Computed values

Formula, Space group, Case, measured, Method, Remark, Result
WMoSe4, P-6m2, "P substituting for Se (next to 3 W), 1 in 16", "Mo0.5W0.5Se2 (monolayer, P63/mmc): optical gap 1.65 eV (monolayer, 12 K, photoluminescence)", PBE+D3(BJ), -, computed largest energy gap near the Fermi level 0.388 eV; computed E_LUMO − E_HOMO 0.000 eV
Sr2NBr, R-3m, "O substituting for N, 1 in 7", -, r2SCAN meta-GGA, -, computed largest energy gap near the Fermi level 2.198 eV; computed E_LUMO − E_HOMO 0.000 eV
CoO3Ti, R-3, "tin incorporated on the titanium sublattice (SnTi), 1 in 8", undoped CoO3Ti (R-3): band gap 2.28 eV, r2SCAN meta-GGA, doubtful, computed largest energy gap near the Fermi level 1.068 eV
monoclinic NaOH, P21/m, -, -, HSE06 hybrid DFT, -, computed largest energy gap near the Fermi level 4.832 eV; computed E_LUMO − E_HOMO 4.832 eV
Hf3O8Zr, Pmm2, "vanadium incorporated on the hafnium sublattice (site 1 of 2), 1 in 6", -, DFT-LDA, -, computed largest energy gap near the Fermi level 2.345 eV; computed E_LUMO − E_HOMO 0.000 eV
Ge3N8Si3, P-6, -, -, HSE06@PBE, -, computed largest energy gap near the Fermi level 4.487 eV; computed E_LUMO − E_HOMO 4.487 eV
Sn2S3Se, -, sheet, -, revPBE, -, computed largest energy gap near the Fermi level 1.107 eV; computed E_LUMO − E_HOMO 1.107 eV
Mg3O4Zn, Pm-3m, "nitrogen incorporated on the oxygen sublattice (NO) (next to 4 Mg and 2 Zn), 6.25% N", -, DFT (PBE), -, computed largest energy gap near the Fermi level 1.757 eV; computed E_LUMO − E_HOMO 0.000 eV
Cd2Se2TeZn, P3m1, "neutral selenium vacancy defect (VSe) (next to 3 Cd and 1 Zn), 24-atom cell", -, HSE06@PBE, -, computed largest energy gap near the Fermi level 1.734 eV; computed E_LUMO − E_HOMO 1.734 eV
WMoTe2SSe, P1, "neutral Mo-on-W antisite (site 2 of 2), 24-atom cell", -, PBE0@PBE, -, computed largest energy gap near the Fermi level 1.808 eV; computed E_LUMO − E_HOMO 1.808 eV
InGaS2, Pmn21, -, -, DFT (PBE), -, computed largest energy gap near the Fermi level 1.413 eV; computed E_LUMO − E_HOMO 1.413 eV
K6O7Si2, P21/c, "fluorine incorporated on the oxygen sublattice (FO) (site 3 of 4), 1 in 14", -, r2SCAN meta-GGA, -, computed largest energy gap near the Fermi level 3.530 eV; computed E_LUMO − E_HOMO 0.000 eV
Zn5S3Se2, Cm, "neutral Zn vacancy (site 4 of 5), 30-atom cell", -, vdW-DF2, "doubtful: the moment doesn't fit the electron count, so bands are partly filled on this k-mesh", computed largest energy gap near the Fermi level 1.740 eV; computed E_LUMO − E_HOMO 0.000 eV
Pb2SSe, R-3m, "neutral selenium vacancy defect (VSe), 28-atom cell", "undoped PbS0.5Se0.5 (alloy, Fm-3m): band gap 0.33 eV (300 K)", HSEsol, -, computed largest energy gap near the Fermi level 0.693 eV; computed E_LUMO − E_HOMO 0.693 eV
Ba2CaO6W, I4/m, "potassium incorporated on the barium sublattice (KBa), 1 in 6", "undoped Ba2CaO6W (I4/m): optical gap 3.6 eV (at room temperature, from the onset of optical absorption)", HSE06 hybrid DFT, -, computed largest energy gap near the Fermi level 3.968 eV; computed E_LUMO − E_HOMO 0.000 eV; cell spin magnetic moment 1 μB; maximum atom-resolved spin moment 0.094 μB
HfSe6Zr2, P-1, "bismuth incorporated on the hafnium sublattice (BiHf), 1 in 4", -, rev-vdW-DF2, -, computed largest energy gap near the Fermi level 0.212 eV; computed E_LUMO − E_HOMO 0.000 eV
HfSSe3Sn, P3m1, "neutral selenium on the tin site (SeSn), 24-atom cell", -, SCAN, -, computed largest energy gap near the Fermi level 0.604 eV; computed E_LUMO − E_HOMO 0.604 eV
AlBNP, P-6m2, "neutral boron on the phosphorus site (BP), under +1.5% of biaxial strain in the (0001) plane (on the ordered crystal's own axes), 48-atom cell", -, PBEsol+D3, -, computed largest energy gap near the Fermi level 0.401 eV; computed E_LUMO − E_HOMO 0.106 eV
Bi2S3Sb2Te3, Cm, "neutral tellurium on the sulfur site (TeS) (site 3 of 3), 30-atom cell", -, rev-vdW-DF2, -, computed largest energy gap near the Fermi level 0.313 eV; computed E_LUMO − E_HOMO 0.313 eV
CdH4O4Zn, P2/m, "neutral oxygen vacancy defect (VO) (3-fold site), 30-atom cell", -, HSE06+D3(BJ), -, computed largest energy gap near the Fermi level 4.403 eV; computed E_LUMO − E_HOMO 4.403 eV
WO3, Im-3, "Mo substituting for W, 1 in 8", "undoped WO3 (phase not stated): band gap 2.8 eV (indirect, approximate)", HSE03, -, computed largest energy gap near the Fermi level 0.998 eV; computed E_LUMO − E_HOMO 0.998 eV
MgTe4Zn3, Pmm2, "antimony incorporated on the zinc sublattice (SbZn) (site 2 of 2), 1 in 12", "undoped MgTe4Zn3 (alloy, F-43m): band gap 2.4 eV (UV-vis-NIR transmittance)", DFT (PBEsol), doubtful, computed largest energy gap near the Fermi level 0.643 eV
C5Si, P3m1, under +0.75% of biaxial strain in the (0001) plane ({111} on the underlying cubic axes), -, PBE+D3(BJ), -, computed largest energy gap near the Fermi level 1.262 eV; computed E_LUMO − E_HOMO 1.262 eV
Se, P3121, "neutral selenium interstitial (Se_{i}), 27-atom cell", "undoped Se (hexagonal (grey, metallic), P3121): band gap 1.79 eV (300 K)", PBEsol0, -, computed largest energy gap near the Fermi level 1.196 eV; computed E_LUMO − E_HOMO 1.196 eV
MgMn3Te4, P-4m2, "neutral magnesium vacancy defect (VMg), 32-atom cell", -, B3LYP, -, computed largest energy gap near the Fermi level 1.998 eV; computed E_LUMO − E_HOMO 0.857 eV; cell spin magnetic moment 2 μB; maximum atom-resolved spin moment 4.299 μB
O5ScSiY, C2, -, -, HSEsol, -, computed largest energy gap near the Fermi level 6.329 eV; computed E_LUMO − E_HOMO 6.329 eV
cubic perovskite O3SiSr, -, "neutral silicon vacancy defect (VSi), 40-atom cell", -, DFT (PBEsol), "doubtful: the moment doesn't fit the electron count, so bands are partly filled on this k-mesh", computed largest energy gap near the Fermi level 4.454 eV; computed E_LUMO − E_HOMO 0.000 eV
antifluorite Li2O, -, "sodium incorporated on the lithium sublattice (NaLi), 1 in 16", undoped Li2O (Fm-3m): optical gap 6.6 eV (optical absorption), DFT (PBEsol), -, computed largest energy gap near the Fermi level 4.786 eV; computed E_LUMO − E_HOMO 4.786 eV
Ga4SSe3, P3m1, "neutral sulfur vacancy defect (VS), 32-atom cell", -, HSE06@PBE, doubtful, computed largest energy gap near the Fermi level 0.705 eV
GeO8Si2Sn, Cmm2, "neutral silicon vacancy defect (VSi) (site 1 of 2), 24-atom cell", -, DFT (PBEsol), doubtful: the cell isn't fully relaxed, computed largest energy gap near the Fermi level 2.781 eV; computed E_LUMO − E_HOMO 0.000 eV
vacancy-ordered double perovskite Cl6Rb2Sn, -, "bismuth incorporated on the tin sublattice (BiSn), 1 in 4", "undoped Cl6Rb2Sn (Fm-3m): optical gap 4.42 eV (powder, diffuse reflectance)", HSE06@PBE, -, computed largest energy gap near the Fermi level 2.357 eV; computed E_LUMO − E_HOMO 0.754 eV; cell spin magnetic moment 1 μB; maximum atom-resolved spin moment 0.140 μB
Al3GaAs4, P-43m, -, "Ga0.25Al0.75As (alloy, F-43m): band gap 2.0 eV (300 K, indirect, Schottky barrier photoresponse)", PBE+D3, -, computed largest energy gap near the Fermi level 1.104 eV; computed E_LUMO − E_HOMO 1.104 eV